Simulation summary

Compound; Symmetry; Case; Method; Remark; Calculated energy band gap [eV]; expt.
InTe (indium monotelluride); -; sheet, 2L, parallel orientation, Te eclipsing Te; LDA; -; 1.08; -
ordered Cd0.5Zn0.5S; P3m1, No. 156; -; HSE06; -; 2.60; -
SeTeZr; -; sheet, two monolayers stacked with a 180° twist, tellurium over hollow sites; HSEsol; -; 0.58; -
ordered Hf0.5Zr0.5O2; I-4m2, No. 119; superlattice, 1/1 stacking; PBE0@PBE; -; 6.72; -
BiF2LaTe2; P3m1, No. 156; superlattice, 1/1 stacking; GW (G0W0 from PBE); doubtful: differences from other cells or methods may come from unequal k-meshes, smearings or other settings; 1.95; -
SrTiO3 (strontium titanate); P4mm, No. 99; -; GW (G0W0 from PBE); -; 3.41; SrTiO3 (cubic perovskite, Pm-3m): band gap = 3.25 eV
ordered Hf0.5Ti0.5GeSi; F222, No. 22; superlattice, 1/1 stacking; WC; -; 0.00; -
rhombohedral nickel(II) sulfide; -; -; r2SCAN; -; 0.00; NiS (hexagonal NiAs-type, low-temperature phase, P63/mmc): band gap = 0.15 eV (single crystal, optical reflectivity)
cubic CsSnBr3; Pm-3m; -; HSE06; -; 0.82; -
CdSeSiTe2; -; sheet, 2L, θ = 180°, Te atop Si; rev-vdW-DF2; -; 0.00; -
O4SnTi; Cmmm, No. 65; superlattice, 1/1 stacking; r2SCAN; -; 2.24; -
ordered RbAu3PI0.5Br0.5; P3m1, No. 156; superlattice, 1/1 stacking; TPSS; doubtful: the gap is so narrow that the bands may be crossed or inverted; 0.14; -
ordered In0.5Al0.5Sb0.5As0.5; Pmm2, No. 25; -; PBE0; -; 1.23; -
CeCu2LaSn2; P-3m1, No. 164; superlattice, 1/1 stacking; PBEsol; -; 0.00; -
GeSiSn; Pmna, No. 53; superlattice, 2/2 stacking; LDA; -; 0.00; -
WZ gallium arsenide; -; -; GW (G0W0 from PBE); -; 1.18; GaAs (phase not stated): band gap = 1.4 eV (direct, absorption edge)
NbS2 (niobium disulfide); -; sheet, two monolayers stacked with a 180° twist, sulfur over hollow sites; PBEsol; -; 0.00; -
Cu2CoSn; Cmcm; -; PBE; -; 0.00; -
ordered Mg0.5Zn0.5O; P-4m2, No. 115; -; PBEsol; -; 1.88; Mg0.5Zn0.5O (alloy, P63mc): band gap = 4.5 eV (film)
ordered Ba0.5Sr0.5TiO3; P4/mmm, No. 123; superlattice, 1/1 stacking; GW (G0W0 from PBEsol); -; 3.27; Ba0.5Sr0.5TiO3 (alloy, Pm-3m): optical gap = 3.2 eV (film, spin-coated at 8000 rpm on Si(100), annealed 850 C, reflectance Tauc plot)
MoTe2 (molybdenum ditelluride); -; sheet, 2L, θ = 180°, Te atop Mo; HSE06@PBE; -; 1.38; -
ZrTiGe2; Pmn21; -; PBE; -; 0.00; -
CoCl2; -; sheet, two layers, parallel, Cl over Co; PBEsol; doubtful: the gap is so narrow that the bands may be crossed or inverted; 0.04; -
NTiZr; Pmn21, No. 31; -; vdW-DF-cx; -; 0.00; -